GFN1-xTB (tight binding) gives famatinite AlGa₃As₄ a volume per atom of 23.4 Å³/atom.

PBE predicts that tetragonal Sn₂GeSi (P-4m2) (+2.4% biaxial strain in the (001) plane) has a volume per atom of 29.6 Å³/atom.

r2SCAN gives B2 AgMg (Pm-3m) (+1.5% biaxial strain in the (001) plane) (remark: doubtful: the k-mesh, or the interpolation on it, may be too coarse) a volume per atom of 18.2 Å³/atom. Measurements on unstrained AgMg (Pm-3m) find a volume of 18.00 Å³/atom (diffraction).

MACE-MPA-0 (machine-learned potential) gives C15 Ni₂La (Fd-3m) a volume per atom of 16.6 Å³/atom. As measured, Ni2La (Fd-3m) has a volume of 16.29 Å³/atom (diffraction).

PET-OMat-S (machine-learned potential) predicts that tetragonal Al₂AsSb (P-4m2) (-1% biaxial strain in the (001) plane) has a volume per atom of 26.5 Å³/atom.

MACE-MPA-0 (machine-learned potential) predicts that orthorhombic RuB₂ (Pmmn) has a volume per atom of 8.9 Å³/atom. Experiment gives it a volume of 8.97 Å³/atom (diffraction).

PET-OMAD-S (machine-learned potential) predicts that tetragonal ZrHfC₂ (I4₁/amd) has a volume per atom of 12.5 Å³/atom.

MACE-MPA-0 (machine-learned potential) predicts that face-centered cubic Sr has a volume per atom of 54.8 Å³/atom. As measured, it has a volume of 56.32 Å³/atom (diffraction).

PET-OMat-S (machine-learned potential) predicts that wurtzite MgSe has a volume per atom of 27.0 Å³/atom.

r2SCAN predicts that CrB-type CaSi (Cmcm) (at 8 GPa) has a volume per atom of 21.2 Å³/atom. Measurements on CaSi (Cmcm) at ambient pressure find a volume of 24.22 Å³/atom (diffraction).

Stillinger-Weber (force field) predicts that tetragonal Cd₂TeS (P-4m2) has a volume per atom of 29.1 Å³/atom.

PET-OMAD-S (machine-learned potential) gives coloradoite (HgTe) a volume per atom of 34.7 Å³/atom. In experiments on it, the volume is 33.85 Å³/atom (diffraction).

PET-OMAD-S (machine-learned potential) gives cubic Cd₄TeS₃ (P-43m) a volume per atom of 26.9 Å³/atom.

PBE+D3 predicts that wurtzite ZnO (P63mc) (at 4 GPa) has a volume per atom of 12.0 Å³/atom. Measurements on ZnO (P63mc) at ambient pressure find a volume of 11.80 Å³/atom (diffraction).

PET-OMat-S (machine-learned potential) predicts that hexagonal AlTi (P-6m2) (3 + 3 superlattice) has a volume per atom of 16.8 Å³/atom.

CHGNet 0.3.0 (machine-learned potential) gives L12 Al₃Sc (Pm-3m) a volume per atom of 17.4 Å³/atom.

LDA gives rhombohedral BiTlS₂ (R-3m) a volume per atom of 25.1 Å³/atom. Experiment gives it a volume of 26.59 Å³/atom (295 K, diffraction).

EAM (force field) gives Pd3Pb (Pm-3m) a volume per atom of 18.2 Å³/atom. As measured, Pd3Pb (Pm-3m) has a volume of 16.16 Å³/atom (diffraction).

PBE+rVV10L gives 4H-Ag (P6₃/mmc) (at 2.5 GPa) a volume per atom of 17.0 Å³/atom. As measured, Ag (P63/mmc) at ambient pressure has a volume of 18.04 Å³/atom (diffraction).

LDA gives C (R-3m) (at 4 GPa) a volume per atom of 8.2 Å³/atom. In the lab, C (Fd-3m) at ambient pressure shows a volume of 5.67 Å³/atom (303 K, diffraction).

PBE gives hcp Cd a volume per atom of 22.4 Å³/atom. When it is measured, the volume is 21.59 Å³/atom (diffraction).

PET-OMat-S (machine-learned potential) predicts that tetragonal WGeSi (P4/nmm) has a volume per atom of 14.6 Å³/atom.

LDA gives trigonal SnSi₇ (P3m1) a volume per atom of 21.2 Å³/atom.

PBEsol gives tetragonal Ti₂HfN₃ (I4/mmm) a volume per atom of 10.1 Å³/atom.